First-principles data

When ClO<sub>4</sub>ReSr (space group #31) is calculated with r2SCAN meta-GGA, the volume per atom is 16.7 Å³/atom.

We ran r2SCAN meta-GGA on BaEuO<sub>2</sub> (space group #166) and found that its shear modulus of elasticity is 51 GPa and its Young's modulus (Y) is 129 GPa.

When Cl<sub>6</sub>Ni<sub>2</sub>Pt (space group #164) is calculated with r2SCAN meta-GGA, the volume per atom is 21.8 Å³/atom.

We ran r2SCAN+rVV10 on BaCrP (space group #129) and found that its net magnetic moment μ is 0.00 Bohr magnetons per atom.

We ran r2SCAN+U on CsMn<sub>4</sub>O<sub>8</sub> (space group #12) (remark: the magnetic order is undecided) and found that its largest atomic magnetic moment is 3.31 μB and its magnetization is 0.28 T.

We ran DFT (PBE) on As<sub>2</sub>BaNi<sub>2</sub>O<sub>8</sub> (space group #148) and found that its enthalpy of formation is -1.43 eV/atom.

When BC<sub>3</sub>Na (space group #65) is calculated with r2SCAN meta-GGA, the calculated density is 2.24 g/cm^3, the decomposition energy (negative if stable) is 35 meV/atom, the E<sub>coh</sub> is 6.13 eV/atom and the density of states at the Fermi energy is 0.01 per eV per atom.

When spinel MnO<sub>2</sub> (element: Li) is calculated with r2SCAN+U, the average binding energy of interstitial Li is 3.89 eV/atom, the average lithium insertion voltage is 3.89 V, the volume expansion upon Li insertion is 7.3 %, the number of Li atoms inserted per formula unit is 0.5 and the energy above the convex hull of competing phases when fully loaded with lithium is -16 meV/atom.

In experiments on GeO2 (P42/mnm), the density is 6.229 g/cm³ (tetragonal) and the cohesive energy is 4.9919 eV per atom (tetragonal, 0 K). When rutile GeO<sub>2</sub> is calculated with r2SCAN meta-GGA, the calculated density is 6.22 g/cm^3, the decomposition energy (negative if stable) is -472 meV/atom and the E<sub>coh</sub> is 5.00 eV/atom.

We ran r2SCAN+rVV10 on YWO4Br (space group P-1) and found that its net magnetic moment μ is 0.00 Bohr magnetons per atom.

We ran DFT (PBE) on LaScSi (space group #139) and found that its volume per atom is 25.4 Å³/atom.

We ran r2SCAN+U on F<sub>3</sub>OV<sub>2</sub> (space group #4) and found that its calculated density is 4.16 g/cm^3.

When AgLi<sub>2</sub>Sb (space group #216) is calculated with r2SCAN meta-GGA, the net magnetic moment μ is 0.00 Bohr magnetons per atom.

When BeMgSe<sub>2</sub> (space group #65) is calculated with HSE06 hybrid DFT, the volume per atom is 22.6 Å³/atom.

When CrO4V (Cmcm) is measured, the volume is 11.38 Å³/atom (diffraction). We ran r2SCAN meta-GGA on CrO<sub>4</sub>V (space group #5) and found that its volume per atom is 10.8 Å³/atom.

We ran r2SCAN meta-GGA on Ba2LaReO6 (space group I4/m) and found that its enthalpy of formation is -2.82 eV/atom.

When Cs<sub>2</sub>LaO<sub>6</sub>Re (space group #225) is calculated with DFT (PBE), the volume per atom is 16.8 Å³/atom.

When CsNa<sub>2</sub>S<sub>4</sub>Ta (space group #121) is calculated with G0W0@r2SCAN, the computed difference between the direct and fundamental G0W0 band gaps without excitonic effects is 0.00 eV.

When Rb4OBr2 (space group I4/mmm) is calculated with r2SCAN meta-GGA, the r2SCAN-calculated ε<sub>inf</sub> is 2.60.

When NaIF6 (space group R-3) is calculated with HSE06 hybrid DFT, the computed energy band gap is 5.39 eV.

We ran r2SCAN0 on Cs<sub>2</sub>F<sub>6</sub>NeSi (space group #225) and found that its enthalpy of formation is -3.17 eV/atom.

When Li4ZnP2 (space group R3m) is calculated with LAK, the enthalpy of formation is -0.69 eV/atom.

We ran r2SCAN meta-GGA on PdRhZr<sub>2</sub> (space group #123) and found that its calculated density is 8.99 g/cm^3, its decomposition energy (negative if stable) is 90 meV/atom, its E<sub>coh</sub> is 5.92 eV/atom and its density of states at the Fermi energy is 0.90 per eV per atom.

When GeHf<sub>2</sub>O<sub>6</sub> (space group #15) is calculated with G0W0@r2SCAN, the minimum direct G0W0 band gap (r2SCAN starting point) is 6.22 eV and the energy of the minimum direct gap above E<sub>g</sub> in r²SCAN-based G₀W₀ is 0.09 eV.

We ran DFT (PBE) on B<sub>4</sub>Co<sub>4</sub>Lu (space group #137) and found that its volume per atom is 9.5 Å³/atom.

We ran r2SCAN+D4 on F<sub>4</sub>N<sub>2</sub>S<sub>4</sub> (space group #2) and found that its calculated density is 2.28 g/cm^3 and its decomposition energy (negative if stable) is 524 meV/atom.

When CrVO4-type O<sub>4</sub>PV is calculated with a test of r2SCAN+U's magnetic order (no splitting calculated), the mean altermagnetic spin-splitting energy calculated with the HSE06 hybrid functional is 0.000 eV.

When B<sub>2</sub>CRh<sub>2</sub>Y (space group #139) is calculated with r2SCAN meta-GGA, the volume per atom is 12.2 Å³/atom.

When BaCu<sub>2</sub>Se<sub>2</sub> (space group #139) is calculated with DFT (PBE), the enthalpy of formation is -0.86 eV/atom.

When BaBr<sub>6</sub>CrRb<sub>2</sub> (space group #2) is calculated with r2SCAN+rVV10, the computed energy band gap is 1.34 eV.

When AgLaO<sub>2</sub> (space group #194) is calculated with r2SCANh, the enthalpy of formation is -2.39 eV/atom.

When CoH<sub>6</sub>Ti (space group #166) is calculated with r2SCAN meta-GGA, the enthalpy of formation is 0.01 eV/atom.